First-principles data

tungsten diarsenide (C2/m)
functional: r2SCAN+rVV10
ρ: 10.96 g/cm3
E_coh: 4.93 eV/atom
total density of states (TDOS) at EF: 0.337 per eV per atom

Ta₂O₃ (R-3)
functional: r2SCAN+rVV10
magnetization M: 0.00 Bohr magnetons per atom

BaHgSnTe₄ (Fdd2), (210) facet
functional: r2SCAN+rVV10
remark: perhaps lowered by a distortion
γ_surf: 0.45 J/m2

Ag₂MnCl₅ (P1)
functional: HSE06
remark: the magnetic order is undecided
maximum local magnetic moment: 3.68 Bohr magnetons
saturation magnetization: 0.00 T

delafossite CuNbN₂
functional: SCAN
E_f: -0.57 eV/atom

Ca₃Co₅Al₂Si₅ (I4mm)
functional: r2SCAN
ρ: 4.36 g/cm3
E_hull (compound itself excluded from the hull): 92 meV/atom
E_coh: 4.49 eV/atom
total density of states (TDOS) at EF: 0.41 per eV per atom

AgInS2 (R-3m)
functional: r2SCAN
V/N: 20.0 A^3/atom
measured: volume 19.76 Å³/atom (diffraction)

Ti₃Mn (Fm-3m), double counting: fixed, bands: pbesol, kelvin: 600
functional: PBEsol+DMFT at 600 K with a fixed double counting, paramagnetic
DMFT-calculated electronic gap of the paramagnet: 0.0 eV
DMFT mass enhancement: 1.47
DMFT Sommerfeld coefficient per mole of formula units: 31.6 mJ/(mol K²)
largest dynamically screened local magnetic moment along a single axis in the paramagnetic phase (DMFT): 0.97 Bohr magnetons
largest instantaneous local magnetic moment along one axis from DMFT: 2.38 Bohr magnetons

Sc₂ZrTaN₅ (Cm)
functional: r2SCAN
V/N: 12.7 A^3/atom

MnCoAs (F-43m)
functional: r2SCAN
ρ: 7.38 g/cm3
E_hull (compound itself excluded from the hull): 85 meV/atom
E_coh: 3.85 eV/atom
total density of states (TDOS) at EF: 0.58 per eV per atom

Be₂InSi₂N₅ (R-3m)
functional: r2SCAN
V/N: 9.4 A^3/atom

CaRuSiSe₅ (Pmmn)
functional: r2SCAN
remark: the magnetic order is undecided
magnetization M: 0.02 Bohr magnetons per atom

rhombohedral bismuth ferrite
functional: HSE06
theoretical band gap Eg: 3.45 eV

Cr₂SiBi (P-1)
functional: r2SCAN+rVV10
magnetization M: 0.01 Bohr magnetons per atom

Ni₂FeRuO₆ (R3)
functional: r2SCAN+U
theoretical band gap Eg: 1.07 eV

FePd₆Au (Fm-3m)
functional: r2SCAN
V/N: 15.0 A^3/atom

LaYMgO₄ (P2₁/c)
functional: r2SCAN+rVV10
V/N: 13.3 A^3/atom

Sc3Se3S (Cm)
functional: r2SCAN+rVV10
ρ: 4.40 g/cm3
E_hull (compound itself excluded from the hull): 8 meV/atom
E_coh: 5.44 eV/atom
total density of states (TDOS) at EF: 0.33 per eV per atom

Nb₂VO₃ (P4mm)
functional: r2SCAN
E_f: -2.19 eV/atom

Li₂MnNb₂O₅ (R3m)
functional: r2SCAN+U
magnetization M: 0.00 Bohr magnetons per atom

SrSn₂Se₅ (P-1)
functional: r2SCAN
theoretical lowest direct bandgap: 0.60 eV

RbTiTe2 (R-3m), (10-14) surface
functional: r2SCAN
E_vac − EF: 3.41 eV

FeZrO₄ (C2/c)
functional: r2SCAN+U
maximum local magnetic moment: 3.28 Bohr magnetons
saturation magnetization: 0.00 T
min(E_non-FM) − EFM: -10.7 meV per magnetic atom

Li₁₂AgTi₅Si₆O₂₉ (Cm)
functional: r2SCAN
remark: the magnetic order is undecided
maximum local magnetic moment: 0.43 Bohr magnetons
saturation magnetization: 0.02 T
min(E_non-FM) − EFM: -1 meV per magnetic atom